{"formula": "La3AuAl3Si2", "sg": "P-62m, hexagonal", "case": "(10-10) facet, t_film = 6.2 Å", "xc": "HISS", "calculated VBM–CBM gap [eV]": 0.00}
{"formula": "Ni4Cu3", "sg": "I4/mmm", "case": "neutral Cu vacancy (next to 8 Cu and 4 Ni), 35-atom cell, Cu-rich", "xc": "r2SCAN meta-GGA", "formation energy [eV]": 1.28}
{"formula": "Mg3Cd2HgTe6", "sg": "Cm, monoclinic", "case": "neutral cadmium vacancy (site 1 of 2), 36-atom simulation cell", "xc": "HSE06 hybrid DFT", "calculated largest Eg near the Fermi energy [eV]": 1.740, "calculated E_LUMO − E_HOMO [eV]": 0.000}
{"formula": "PtPd2Cu", "sg": "Cmcm", "case": "(110) surface, 10.8 Å film", "xc": "vdW-DF2", "remark": "doubtful: it includes the strain energy of another functional's geometry", "surface energy σ [J m-2]": 1.23}
{"formula": "Sc3Pt2Al", "sg": "Immm, orthorhombic", "case": "(100) facet, t_film = 5.3 Å", "xc": "vdW-DF3-opt1", "density of states within about 0.2 eV of the Fermi energy [states/eV per atom]": 0.855}
{"formula": "MgB4", "sg": "Pnma, orthorhombic", "experimental value": "a = 5.464, b = 4.428, c = 7.472 Å (diffraction, on the paper's own axes)", "xc": "r2SCAN meta-GGA", "unit-cell parameter a [angstrom]": 5.480, "lattice constant b [angstrom]": 4.380, "length of lattice vector c [angstrom]": 7.402}
{"formula": "Mn2Fe3Co2", "case": "(110) film, about 11 Å thick (on the ordered crystal's own axes)", "xc": "WC", "density of states within about 0.2 eV of the Fermi energy [states/eV per atom]": 1.308, "spin polarization ratio near the Fermi energy [%]": -1.34, "highest spin moment of any atom [Bohr magnetons]": 2.543}
{"formula": "Mg2PtSn", "sg": "P6_3/mmc, hexagonal", "case": "(0001) facet, t_film = 16.9 Å", "xc": "HSE06 hybrid DFT", "calculated VBM–CBM gap [eV]": 0.00}